In experiments on SrFe2As2 (I4/mmm), the density is 6.098 g/cm³ (ThCr2Si2 type, single crystal, 250 K, single-crystal x-ray diffraction) and the bulk modulus is 63.63 GPa (powder, 295 K, synchrotron X-ray diffraction in helium). Within r²SCAN, SrFe2As2 (space group I4/mmm) is found to have a shear modulus of 32.7 GPa, a Young's modulus of 83.3 GPa, a Poisson ratio of 0.27, a density of 5.80 g/cm³, a hydrostatic bulk modulus of 60.6 GPa and a universal anisotropy index of 0.42.
tetragonal Cs₃BeBr₅ (space group I4/mcm, tetragonal) was studied in r²SCAN+rVV10, where its shear modulus equals 9.0 GPa, its Young's modulus equals 22.6 GPa, its Poisson ratio equals 0.25, its density equals 4.11 g/cm³, its hydrostatic bulk modulus equals 15.2 GPa and its universal anisotropy index equals 0.36.
monoclinic Zr₃Ti₂Al₄ (space group C2/m, monoclinic) was studied in r²SCAN, where its shear modulus equals 66.5 GPa, its Young's modulus equals 165 GPa, its Poisson ratio equals 0.24, its density equals 4.69 g/cm³, its hydrostatic bulk modulus equals 105 GPa and its universal anisotropy index equals 0.62.
Within r²SCAN, SrPd2Al3 (space group P6/mmm) is found to have a shear modulus of 46.3 GPa, a Young's modulus of 120 GPa, a Poisson ratio of 0.30, a density of 5.62 g/cm³, a hydrostatic bulk modulus of 97.4 GPa and a universal anisotropy index of 0.15.
Within r²SCAN+rVV10, monoclinic ZrTaS₄ (space group C2/m, monoclinic) is found to have a shear modulus of 30.8 GPa, a Young's modulus of 74.8 GPa, a Poisson ratio of 0.21, a density of 5.28 g/cm³, a hydrostatic bulk modulus of 34.3 GPa and a universal anisotropy index of 4.5.
orthorhombic MoCoSi (space group Pnma, orthorhombic) was studied in r²SCAN, where its shear modulus equals 120 GPa, its Young's modulus equals 310 GPa, its Poisson ratio equals 0.29, its density equals 8.13 g/cm³, its hydrostatic bulk modulus equals 250 GPa and its universal anisotropy index equals 0.65.
As measured, AgTaS3 (phase not stated) has a density of 6.82 g/cm³ (orthorhombic, layered). orthorhombic AgTaS₃ (space group Cmcm, orthorhombic) was studied in r²SCAN, where its shear modulus equals 38.8 GPa, its Young's modulus equals 102 GPa, its Poisson ratio equals 0.32, its density equals 6.86 g/cm³, its hydrostatic bulk modulus equals 88.1 GPa and its universal anisotropy index equals 3.6.
Within r²SCAN, monoclinic Cu₈Zn₂Ge (space group C2/m, monoclinic) is found to have a shear modulus of 46.2 GPa, a Young's modulus of 125 GPa, a Poisson ratio of 0.36, a density of 8.87 g/cm³, a hydrostatic bulk modulus of 146 GPa and a universal anisotropy index of 2.9.
cubic Rh₃Te₄ (space group Fd-3m, cubic) was studied in r²SCAN, where its shear modulus equals 18.3 GPa, its Young's modulus equals 51.9 GPa, its Poisson ratio equals 0.42, its density equals 8.22 g/cm³, its hydrostatic bulk modulus equals 103 GPa and its universal anisotropy index equals 1.1.
Within r²SCAN, tetragonal YbNi₂Si₂ (space group I4/mmm, tetragonal) is found to have a shear modulus of 68.0 GPa, a Young's modulus of 174 GPa, a Poisson ratio of 0.28, a density of 7.85 g/cm³, a hydrostatic bulk modulus of 130 GPa and a universal anisotropy index of 0.23.
Within r²SCAN, rhombohedral caesium cadmium nitrite (space group R3, rhombohedral) is found to have a shear modulus of 14.4 GPa, a Young's modulus of 37.9 GPa, a Poisson ratio of 0.32, a density of 3.93 g/cm³, a hydrostatic bulk modulus of 34.9 GPa and a universal anisotropy index of 0.19.
cubic ScRuRhSb (space group F-43m, cubic) was studied in r²SCAN, where its shear modulus equals 60.5 GPa, its Young's modulus equals 163 GPa, its Poisson ratio equals 0.35, its density equals 9.41 g/cm³, its hydrostatic bulk modulus equals 180 GPa and its universal anisotropy index equals 1.0.
Mg2CuGa (space group P21/m) was studied in r²SCAN, where its shear modulus equals 34.3 GPa, its Young's modulus equals 87.2 GPa, its Poisson ratio equals 0.27, its density equals 4.38 g/cm³, its hydrostatic bulk modulus equals 62.2 GPa and its universal anisotropy index equals 1.2.
monoclinic C₁₄H₁₈ (space group P2₁/c, monoclinic) was studied in r²SCAN+rVV10, where its shear modulus equals 6.1 GPa, its Young's modulus equals 15.6 GPa, its Poisson ratio equals 0.28, its density equals 1.21 g/cm³, its hydrostatic bulk modulus equals 11.6 GPa and its universal anisotropy index equals 3.7.
monoclinic Ca₂NbN₃ (space group C2/c, monoclinic) was studied in r²SCAN, where its shear modulus equals 53.7 GPa, its Young's modulus equals 141 GPa, its Poisson ratio equals 0.31, its density equals 3.87 g/cm³, its hydrostatic bulk modulus equals 124 GPa and its universal anisotropy index equals 3.4.
Within r²SCAN, tetragonal Hf₃Pd₄Bi₄ (space group I-42m, tetragonal) is found to have a shear modulus of 38.6 GPa, a Young's modulus of 103 GPa, a Poisson ratio of 0.33, a density of 11.3 g/cm³, a hydrostatic bulk modulus of 103 GPa and a universal anisotropy index of 0.23.
tetragonal Cu₂CrSe₄ (space group I-42m, tetragonal) was studied in r²SCAN+rVV10, where its shear modulus equals 19.1 GPa, its Young's modulus equals 47.8 GPa, its Poisson ratio equals 0.25, its density equals 5.39 g/cm³, its hydrostatic bulk modulus equals 28.1 GPa and its universal anisotropy index equals 1.4.
Within r²SCAN, tetragonal FeCuZn₆ (space group P4/mmm, tetragonal) is found to have a shear modulus of 46.7 GPa, a Young's modulus of 124 GPa, a Poisson ratio of 0.32, a density of 8.09 g/cm³, a hydrostatic bulk modulus of 116 GPa and a universal anisotropy index of 1.2.
In the lab, As2O3 (P21/c) shows a bulk modulus of 21 GPa (synchrotron powder diffraction in helium to 30 GPa). In the lab, As2O3 (amorphous) shows a shear modulus of 4.5 GPa, a Young's modulus of 11.9 GPa and a Poisson's ratio of 0.32. In the lab, As2O3 (cubic (arsenolite), Fd-3m) shows a density of 3890 kg/m³. Within r²SCAN+rVV10, As2O3 (space group C2) is found to have a shear modulus of 8.4 GPa, a Young's modulus of 22.0 GPa, a Poisson ratio of 0.31, a density of 3.98 g/cm³, a hydrostatic bulk modulus of 17.0 GPa and a universal anisotropy index of 4.9.
Within r²SCAN, monoclinic Ni₂FeSe₄ (space group C2/m, monoclinic) is found to have a shear modulus of 34.7 GPa, a Young's modulus of 89.2 GPa, a Poisson ratio of 0.28, a density of 6.50 g/cm³, a hydrostatic bulk modulus of 67.4 GPa and a universal anisotropy index of 0.25.
When Cr3P (I-4) is measured, the density is 6.501 g/cm³ (X-ray). Within r²SCAN, tetragonal Cr₃P (space group I-4, tetragonal) is found to have a shear modulus of 93.0 GPa, a Young's modulus of 217 GPa, a Poisson ratio of 0.17, a density of 6.01 g/cm³, a hydrostatic bulk modulus of 109 GPa and a universal anisotropy index of 0.14.
monoclinic Y₂Te₄O₁₁ (space group C2/c, monoclinic) was studied in r²SCAN, where its shear modulus equals 41.2 GPa, its Young's modulus equals 101 GPa, its Poisson ratio equals 0.23, its density equals 5.80 g/cm³, its hydrostatic bulk modulus equals 55.6 GPa and its universal anisotropy index equals 1.2.
tetragonal Rh₃AgZn₄ (space group P4/mmm, tetragonal) was studied in r²SCAN, where its shear modulus equals 67.2 GPa, its Young's modulus equals 177 GPa, its Poisson ratio equals 0.32, its density equals 10.2 g/cm³, its hydrostatic bulk modulus equals 161 GPa and its universal anisotropy index equals 0.84.
Within r²SCAN, trigonal Hf₃ZrC₂Te₂ (space group P3m1, trigonal) is found to have a shear modulus of 102 GPa, a Young's modulus of 249 GPa, a Poisson ratio of 0.22, a density of 10.6 g/cm³, a hydrostatic bulk modulus of 148 GPa and a universal anisotropy index of 0.04.
trigonal strontium nickel niobate (space group P-3m1, trigonal) was studied in r²SCAN+U, where its shear modulus equals 86.0 GPa, its Young's modulus equals 219 GPa, its Poisson ratio equals 0.27, its density equals 5.64 g/cm³, its hydrostatic bulk modulus equals 159 GPa and its universal anisotropy index equals 0.00.
tetragonal SrMn₂Ge₂ (space group I4/mmm, tetragonal) was studied in r²SCAN, where its shear modulus equals 50.6 GPa, its Young's modulus equals 120 GPa, its Poisson ratio equals 0.18, its density equals 5.62 g/cm³, its hydrostatic bulk modulus equals 63.1 GPa and its universal anisotropy index equals 0.17.
Within r²SCAN+rVV10, orthorhombic Sr₃Ni (space group Cmcm, orthorhombic) is found to have a shear modulus of 9.2 GPa, a Young's modulus of 23.8 GPa, a Poisson ratio of 0.29, a density of 3.55 g/cm³, a hydrostatic bulk modulus of 18.1 GPa and a universal anisotropy index of 0.60.
Within r²SCAN, orthorhombic DyPtGa (space group Pnma, orthorhombic) is found to have a shear modulus of 34.2 GPa, a Young's modulus of 94.1 GPa, a Poisson ratio of 0.37, a density of 12.3 g/cm³, a hydrostatic bulk modulus of 123 GPa and a universal anisotropy index of 1.2.
Within r²SCAN+rVV10, monoclinic NiCrSe₄ (space group C2/m, monoclinic) is found to have a shear modulus of 15.9 GPa, a Young's modulus of 43.0 GPa, a Poisson ratio of 0.35, a density of 6.04 g/cm³, a hydrostatic bulk modulus of 41.1 GPa and a universal anisotropy index of 3.4.
orthorhombic VNiP₂ (space group Pnma, orthorhombic) was studied in r²SCAN, where its shear modulus equals 114 GPa, its Young's modulus equals 283 GPa, its Poisson ratio equals 0.25, its density equals 5.83 g/cm³, its hydrostatic bulk modulus equals 184 GPa and its universal anisotropy index equals 0.19.
La3Zn4Al2 (space group C2/m) was studied in r²SCAN, where its shear modulus equals 34.1 GPa, its Young's modulus equals 85.7 GPa, its Poisson ratio equals 0.26, its density equals 5.73 g/cm³, its hydrostatic bulk modulus equals 57.9 GPa and its universal anisotropy index equals 0.52.
NbV3Te8 (space group Cm) was studied in r²SCAN+rVV10, where its shear modulus equals 15.8 GPa, its Young's modulus equals 40.4 GPa, its Poisson ratio equals 0.28, its density equals 6.49 g/cm³, its hydrostatic bulk modulus equals 27.5 GPa and its universal anisotropy index equals 1.3.